Within GGA-PBEsol, the (100) surface of Ga3AsSb2 (I-4m2) (6.3 Å film) is found to have a surface energy per unit area of 0.61 J/m².
Within GGA-PBE, a (110)-oriented Mn2NiZn surface (P4/mmm) (8.3 Å film) is found to have an average nearest-neighbor distance ⟨dNN⟩ of 2.503 Å, a height difference between the highest and lowest nuclei in the film of 6.335 Å and a shortest interatomic distance of 2.398 Å.
Neutral interstitial Sb in In4AlAs4Sb (Cm) (30-atom cell) was studied in LDA, where its theoretical energy separation between the highest filled and lowest empty states equals 0.000 eV.
Mg4Zn2S3Te3 (Cm) was studied in r²SCAN, where its average distance between Mg and its 4 nearest neighbours equals 2.631 Å and its average distance between Zn and its 4 nearest neighbours equals 2.511 Å.
IrTeSe (Cm) was studied in r²SCAN+rVV10 (remark: doubtful: it includes the strain energy of another functional's geometry), where its E_f equals -0.36 eV atom⁻¹.
Within GGA-PBEsol, YSc2InN4 (I-4m2) is found to have an E_f of -1.42 eV atom⁻¹.
Within LDA, a (100)-oriented CaBeZnGe2 surface (P4/nmm) (8.1 Å film) is found to have a surface energy per unit area of 1.06 J/m².
alpha-Sn (Fd-3m) was studied in LDA, where its mean atomic volume equals 33.9 Å3/atom. Measurements on it find a volume of 34.19 Å³/atom (diffraction).